First-principles data

## Bi₃Mg₄Rb [No. 123]
SevenNet-l3i5 (machine-learned potential) results
G_Hill: 5.41 GPa
Hill-averaged Young's modulus: 14.70 GPa
elastic tensor component C11: 28.80 GPa
elastic tensor component C12: 9.82 GPa
elastic tensor component C13: 13.51 GPa
elastic tensor component C33: 26.44 GPa

## MnTi₂CrZr₂ [No. 63]
GGA-PBEsol results
bulk modulus: 146 GPa

## Pd12AuSn3 [P4/mmm]
AM05 results
reflectance R at λ = 589 nm: 63.03 %
index of refraction at 589 nm: 2.900
optical extinction coefficient at a wavelength of 589 nm: 4.021
index of refraction at 193 nm: 1.432
optical extinction coefficient at a wavelength of 193 nm: 1.639

## Zr₅C₄ [No. 166]
MACE-MPA-0 (machine-learned potential) results
bulk modulus: 194 GPa

## MoMg₂O₅ [No. 63]
GGA-PBEsol results
CBM effective mass: 1.34 m₀

## SnRhTe [No. 14], under biaxial strain of +3% in the (010) plane
HSE06 results
distance from Te to its farthest first-shell neighbor: 2.983 angstrom
lattice strain Δd/d0 of the (010) planes: -1.508 %

## InFe₂Nb₂ [No. 127]
MACE-MPA-0 (machine-learned potential) results
elastic tensor component C44: 76.07 GPa
Poisson's ratio from the Hill-averaged bulk and shear moduli: 0.315
polycrystalline longitudinal elastic wave velocity vl: 5.011 km/s
vt (polycrystal): 2.604 km/s
Debye temperature from elastic wave velocities: 348.0 K

## CaZrO3 [P4/mbm]
GGA-PBEsol results
cell volume per atom: 13.1 Å³ per atom
observed: CaZrO3 (Pm-3m): volume 12.99 Å³/atom (diffraction)

## V₆ZrHfGe₄ [No. 38]
optB86b-vdW results
near-Fermi-level density of states (DOS, window half-width ≈ 0.4 eV): 0.590 states/eV per atom

## Al₈Fe₄La [No. 139], under biaxial strain of -2.25% in the (001) plane
r2SCAN+rVV10 results
near-Fermi-level density of states (DOS, window half-width ≈ 0.4 eV): 0.505 states/eV per atom
degree of spin polarisation around EF: -41.85 %
maximum site-projected spin moment: 1.938 Bohr magnetons

## RbVCl6 [C2/m]
BLYP+U results
remark: doubtful
mh* (harmonic average over directions): 3.406 m₀

## Al₅InP₂As₄ [No. 156]
HSE06 results
photon energy at which the absorption coefficient reaches 10 μm⁻¹: 3.397 eV
reflectance R at λ = 589 nm: 25.41 %
index of refraction at 589 nm: 3.033
optical extinction coefficient at a wavelength of 589 nm: 0.004
index of refraction at 193 nm: 1.950
optical extinction coefficient at a wavelength of 193 nm: 2.778

## Mo3Se4 [R-3]
r²SCAN results
E_form: -0.60 eV per atom

## CdSnSeTe [No. 11], lattice fixed to that of SnGeSeTe
LDA results
near-Fermi-level density of states (DOS, window half-width ≈ 0.2 eV): 0.111 states/eV per atom

## CrTe₅ [No. 65]
SevenNet-0 (machine-learned potential) results
remark: without LO-TO splitting
maximum zone-center phonon frequency (no LO-TO splitting): 194 cm^-1

## Hg₃PI₃ [No. 6], lattice fixed to that of Hg₃AsI₃
HSE06 results
calculated band gap: 1.32 eV

## ZnSn₂S₂Se [No. 36]
r²SCAN results
E_form: -0.51 eV per atom

## ZrTiPt10P2 [I4/mmm]
PET-MAD-S 1.6 (machine-learned potential) results
remark: without LO-TO splitting
maximum zone-center phonon frequency (no LO-TO splitting): 316 cm^-1

## Cu₂NiIr [No. 12], under biaxial strain of +2% in the (100) plane
HSE12s+SOC results
calculated band gap: 0.00 eV

## Ni₃Co₄Ru [No. 47]
GGA-PBEsol results
E_form: 0.09 eV per atom

## NiAs-type ScTe, shear strain of +2.25% between the [1-100] and [11-20] directions
HSE06 results
remark: doubtful
average band velocity magnitude at EF: 5.101 10⁵ m/s

## Be₂Hg₃S₅ [No. 160]
MACE-MPA-0+D3(BJ) (machine-learned potential) results
remark: without LO-TO splitting
maximum zone-center phonon frequency (no LO-TO splitting): 592 cm^-1

## Al₂SeS [No. 160]
LDA results
calculated band gap: 1.12 eV

## Ni₈ZrHfAs₄ [No. 65], under biaxial strain of +1% in the (100) plane
MACE-MPA-0 (machine-learned potential) results
E_strained − E_unstrained: 2.134 meV/atom
average in-plane stress (tensile positive): 2.490 GPa